Computed values

PET-OMat-S (machine-learned potential) run on ordered Mn8Sn0.5Ge0.5 in No. 12, +3.6% uniaxial strain along [010] finished: volume = 11.7 Å³/atom
MACE-MPA-0 (machine-learned potential) run on Nb7Pb in I4/mmm finished: volume = 18.8 Å³/atom
MACE-MPA-0 (machine-learned potential) run on copper(II) molybdate-III, -1% biaxial strain in the (001) plane finished: volume = 11.6 Å³/atom [measured: unstrained CuMoO4 (P-1): volume 11.13 Å³/atom (diffraction)]
PET-MAD-S 1.6+D3(BJ) (machine-learned potential) run on calcium astatide in No. 164 finished: volume = 41.9 Å³/atom
DFT (r2SCAN) run on Al2NP in R3m, at 6 GPa finished: volume = 14.3 Å³/atom
r2SCAN+D3(BJ) run on Nb2CSTe in No. 156 finished: volume = 17.5 Å³/atom
SevenNet-l3i5 (machine-learned potential) run on TiNb2Ru4Al in No. 160, R3m order with 50% unlike pairs finished: volume = 15.1 Å³/atom
DFT (PBEsol) run on LaNi in No. 63, -2% biaxial strain in the (001) plane finished: volume = 21.4 Å³/atom
rev-vdW-DF2 run on In2Se5 in No. 9, -3% uniaxial strain along [100] finished: volume = 27.2 Å³/atom
DFT (r2SCAN) run on In4PAsSb2 in Ama2 finished: volume = 31.0 Å³/atom
DFT (r2SCAN) run on NaLi2CrO4 in No. 121, at 5 GPa finished: volume = 10.2 Å³/atom
DFT (r2SCAN) run on Zr4Pt4SnGeSi2 in No. 6, -2.4% uniaxial strain along [001] finished: volume = 19.6 Å³/atom
hybrid DFT (HSE06) run on NaAlSiO4 in I-4 finished: volume = 13.5 Å³/atom [measured: NaAlSiO4 (P32): volume 13.44 Å³/atom (300 K, diffraction)]
SevenNet-l3i5+D3(BJ) (machine-learned potential) run on La2Nb2SiO9 in No. 12 finished: volume = 13.1 Å³/atom
r2SCAN+D3(BJ) run on C24H12Cl4N4O2S8 in P-1, at 0.5 GPa finished: volume = 12.3 Å³/atom [measured: C24H12Cl4N4O2S8 (P-1) at ambient pressure: volume 13.26 Å³/atom (293 K, diffraction)]
PET-OMat-S (machine-learned potential) run on MgPb3Sn2S6 in No. 156 finished: volume = 24.8 Å³/atom
DFT (r2SCAN) run on ScNi2Ga7 in No. 139 finished: volume = 15.6 Å³/atom
vdW-DF3-opt2 run on In2GaAs3 in No. 115 finished: volume = 27.0 Å³/atom
PET-MAD-S 1.6 (machine-learned potential) run on Ra2Sr2SiGe in P-4m2 finished: volume = 41.4 Å³/atom
DFT (r2SCAN) run on CsCd4Bi3 in No. 123 (remark: doubtful) finished: volume = 34.3 Å³/atom
SevenNet-0 (machine-learned potential) run on Zr6AuBi2 in P-62m finished: volume = 23.4 Å³/atom
DFT (PBEsol) run on Bi2Sb4O8BrCl in No. 139 finished: volume = 16.3 Å³/atom
DFT (r2SCAN) run on NpPd2Si2 in No. 139, +3.6% biaxial strain in the (110) plane (remark: not the ground state) finished: volume = 17.9 Å³/atom
DFT (PBEsol) run on TcCuF6 in No. 148, -0.75% biaxial strain in the (0001) plane finished: volume = 12.2 Å³/atom